{"formula": "Zn₄CO", "sg": "P1", "xc": "DFT (r2SCAN)", "volume [A^3/atom]": 13.6}
{"formula": "Mn₃Pd", "sg": "P6₃/mmc", "xc": "DFT (r2SCAN)", "volume [A^3/atom]": 14.6}
{"formula": "Li₂Se", "sg": "I4₁md", "xc": "DFT (r2SCAN)", "volume [A^3/atom]": 18.6, "observed": "Li2Se (Fm-3m): volume 18.05 Å³/atom (diffraction)"}
{"formula": "CuMn2WN4", "sg": "I-4", "xc": "DFT (r2SCAN)", "volume [A^3/atom]": 12.0}
{"formula": "KV3Si6O17", "sg": "C2/m", "xc": "r²SCAN+U+rVV10", "volume [A^3/atom]": 12.1}
{"formula": "HfNbS", "sg": "P4/nmm", "xc": "MS2", "volume [A^3/atom]": 17.8}
{"formula": "ordered AlSb₀.₂₅As₀.₇₅", "sg": "P4̄3m", "xc": "r²SCAN+rVV10", "volume [A^3/atom]": 24.3}
{"formula": "Be3SiO4", "sg": "C222", "xc": "DFT (r2SCAN)", "volume [A^3/atom]": 8.5}